Compound; Space group; System; measured; Theory; Remark; Result
Ag5ScMg4; P4/mmm, #123; -; -; r²SCAN+SOC; -; average DOS within approximately ±0.2 eV of the Fermi level 0.387 states/eV per atom
AlNi4La2Si3; P-4m2, #115; -; -; BEEF-vdW; -; average DOS within approximately ±0.2 eV of the Fermi level 0.700 states/eV per atom
Ti6Y2N; P-3m1; on the lattice of Ti6In2N; -; DFT (r2SCAN); doubtful: the average over energy may be far from the value at the Fermi level itself, and can even change the other way; average DOS within approximately ±0.2 eV of the Fermi level 0.949 states/eV per atom
Sn2Rh3Ca; P6/mmm, #191; lattice parameters set to CaRh3Ge2 values; -; optB88-vdW; doubtful; average DOS within approximately ±0.2 eV of the Fermi level 0.256 states/eV per atom
PdCo2Fe5; R3m, #160; -; -; DFT (PBEsol); -; "average DOS within approximately ±0.2 eV of the Fermi level 0.941 states/eV per atom; spin polarization near EF -62.25 %; max. atomic spin moment ms 2.755 μB"
Nb4CrMoB4; P4/m; on the lattice of Nb4CrFeB4; -; SCAN+rVV10; -; average DOS within approximately ±0.2 eV of the Fermi level 0.308 states/eV per atom
Pt4GeS4Se; R3m, #160; -; -; DFT-LDA; -; average DOS within approximately ±0.2 eV of the Fermi level 0.501 states/eV per atom
PbGeSi; P-3m1, #164; -; -; MS2; -; average DOS within approximately ±0.2 eV of the Fermi level 0.440 states/eV per atom
FeLuSi; I4/mmm, #139; -; -; DFT (r2SCAN); doubtful: it relaxed to a cell whose proportions differ from the given one's by over 8%; "average DOS within approximately ±0.2 eV of the Fermi level 0.559 states/eV per atom; spin polarization near EF -46.83 %; Voigt–Reuss–Hill shear modulus 72.12 GPa; Hill-averaged Young's modulus 177.4 GPa; max. atomic spin moment ms 2.637 μB; relative energy vs. the Pnma polymorph -82.48 meV per atom"
Ru3Mo2; P3m1, #156; +1.5% [0001] uniaxial strain, lateral dimensions fixed; -; DFT (PBEsol); -; "average DOS within approximately ±0.2 eV of the Fermi level 0.926 states/eV per atom; strain energy per atom 5.303 meV per atom; stress along the uniaxial loading direction (positive for tension) 8.146 GPa"
MnTe2; R-3m, #166; ε_biax = -0.8% in the (0001) plane; unstrained MnTe2 (pyrite, Pa-3): ordered moment = 5 μB (for Mn); DFT-LDA; -; "average DOS within approximately ±0.2 eV of the Fermi level 0.749 states/eV per atom; spin polarization near EF -17.10 %; max. atomic spin moment ms 3.062 μB"
AgNiPd6; P4/mmm, #123; +0.5% uniaxial strain parallel to [001]; -; WC; -; "average DOS within approximately ±0.2 eV of the Fermi level 1.515 states/eV per atom; spin polarization near EF -40.03 %; max. atomic spin moment ms 0.788 μB"
NiGe2SeTe2; I4/mmm, #139; -; -; DFT (PBEsol); "not the ground state; doubtful"; "average DOS within approximately ±0.2 eV of the Fermi level 0.520 states/eV per atom; Voigt–Reuss–Hill shear modulus 38.43 GPa; Hill-averaged Young's modulus 96.44 GPa; second-order elastic constant C11 108.5 GPa; second-order elastic constant C12 62.51 GPa; second-order elastic constant C13 15.56 GPa"
Cu4Al3; I4/mmm, #139; +0.5% uniaxial strain parallel to [001]; -; DFT (r2SCAN); -; "average DOS within approximately ±0.2 eV of the Fermi level 0.185 states/eV per atom; strain energy per atom 0.077 meV per atom; stress along the uniaxial loading direction (positive for tension) 0.492 GPa"
ordered W1.5Mo1.5Pt; P-4m2, #115; ε_biax = -2.4% in the (001) plane; -; LAK; -; average DOS within approximately ±0.2 eV of the Fermi level 0.698 states/eV per atom
Zr2N; I41/amd; -; -; DFT (PBEsol); -; average DOS within approximately ±0.2 eV of the Fermi level 0.408 states/eV per atom
MoCu3Se4; P-43m; -; -; LAK; doubtful: a missing or small moment may come from starting with too little spin, or none; average DOS within approximately ±0.2 eV of the Fermi level 0.823 states/eV per atom
NiPtCo2; Pmmm, #47; -; -; SOGGA; -; "average DOS within approximately ±0.2 eV of the Fermi level 1.106 states/eV per atom; average vF 2.817 10⁵ m/s; spin polarization near EF -69.80 %; max. atomic spin moment ms 1.739 μB; orbital moment of the most magnetic element 0.066 μB"
Rh2V; I4/mmm, #139; lattice parameters set to CrRh2 values; -; DFT (r2SCAN); -; "average DOS within approximately ±0.2 eV of the Fermi level 1.025 states/eV per atom; average vF 4.385 10⁵ m/s; Voigt–Reuss–Hill shear modulus 111.3 GPa; Hill-averaged Young's modulus 298.0 GPa; second-order elastic constant C11 519.8 GPa; second-order elastic constant C12 142.2 GPa"
SnNiV6; Pm-3, #200; -; -; DFT (r2SCAN); -; average DOS within approximately ±0.2 eV of the Fermi level 1.650 states/eV per atom
Al4N2PAs; Cm, #8; lattice parameters set to Ga4N2PAs values; -; DFT (PBEsol); -; average DOS within approximately ±0.2 eV of the Fermi level 0.096 states/eV per atom
NiRhRu4; P3m1, #156; pressure: 2.5 GPa; -; DFT (PBEsol); -; average DOS within approximately ±0.2 eV of the Fermi level 1.010 states/eV per atom
In5PSb4; Cmmm; at 2 GPa; -; MS-PBEl; -; average DOS within approximately ±0.2 eV of the Fermi level 0.469 states/eV per atom
MnLaGe; P4/nmm, #129; -2% uniaxial strain parallel to [001]; unstrained MnLaGe (P4/nmm): ordered moment = 2.41 μB (for Mn, 280 K, neutron powder diffraction); r²SCAN+SOC; -; "average DOS within approximately ±0.2 eV of the Fermi level 0.860 states/eV per atom; max. atomic spin moment ms 3.532 μB; largest magnitude of the atomic orbital moment μL 0.003 μB"